r2SCAN+D3(BJ)-ATM predicts that ordered In₀.₂₅Al₀.₇₅N (Amm2) has a computed widest DOS gap near the Fermi level EF of 2.454 eV and a computed energy of the lowest unoccupied state relative to the highest occupied state of 2.454 eV. HSE06 gives a neutral Te vacancy in Na1 O2 Rb5 Te1 (P4/mmm) (36 atoms per supercell) a computed widest DOS gap near the Fermi level EF of 0.830 eV, a total spin moment per cell of 0.000 μB and a maximum spin magnetic moment on a single atom of 0.000 μB. HISS predicts that As7 Ga2 In5 (P1) has a computed widest DOS gap near the Fermi level EF of 0.842 eV and a computed energy of the lowest unoccupied state relative to the highest occupied state of 0.842 eV. HSE06 gives Cd substituting for Cu in LaCuS2 (P21/c) (25% Cd) a computed widest DOS gap near the Fermi level EF of 1.272 eV and a computed energy of the lowest unoccupied state relative to the highest occupied state of 0.000 eV. HSE06 predicts that F3 K3 O3 W1 (R3) has a computed widest DOS gap near the Fermi level EF of 6.272 eV and a computed energy of the lowest unoccupied state relative to the highest occupied state of 6.272 eV. In experiments on F3 K3 O3 W1 (phase not stated), the band gap is 4.3 eV (single crystal, inter-band transition energy). HSE06 predicts that B2 K2 S7 (P1̄) has a computed widest DOS gap near the Fermi level EF of 3.761 eV and a computed energy of the lowest unoccupied state relative to the highest occupied state of 3.761 eV. r2SCANh gives Co replacing Cu in Cu3 S3 Ta1 Te1 (R3m) (1-in-12 replacement) a computed widest DOS gap near the Fermi level EF of 2.240 eV, a computed energy of the lowest unoccupied state relative to the highest occupied state of 2.240 eV, a total spin moment per cell of 2 μB and a maximum spin magnetic moment on a single atom of 1.924 μB. HSE06 predicts that Be substituting for Mg in MgO2 (Pa-3) (1 in 16) has a computed widest DOS gap near the Fermi level EF of 6.523 eV and a computed energy of the lowest unoccupied state relative to the highest occupied state of 6.523 eV. In the lab, MgO2 (Pa-3) shows an optical gap of 4.41 eV (nanostructure, UV-Vis absorption). HSE06 predicts that a two-dimensional (2D) nanosheet of Mo1 Re1 Se6 Ta1 has a computed widest DOS gap near the Fermi level EF of 1.495 eV and a computed energy of the lowest unoccupied state relative to the highest occupied state of 1.495 eV. HSE06 gives Pb6 S3 Se4 Sn1 (P1) a computed widest DOS gap near the Fermi level EF of 0.455 eV and a computed energy of the lowest unoccupied state relative to the highest occupied state of 0.455 eV. HISS gives vanadium replacing W (next to 5 S and 1 Te) in a sheet of ordered WS₁.₅Te₀.₅ (1-in-12 replacement) a computed widest DOS gap near the Fermi level EF of 0.770 eV, a computed energy of the lowest unoccupied state relative to the highest occupied state of 0.662 eV, a total spin moment per cell of 1 μB and a maximum spin magnetic moment on a single atom of 1.464 μB. PBE0 gives Cl replacing F in Cs3 F6 Ga1 (R3̄) (1-in-24 replacement) a computed widest DOS gap near the Fermi level EF of 7.665 eV and a computed energy of the lowest unoccupied state relative to the highest occupied state of 7.665 eV.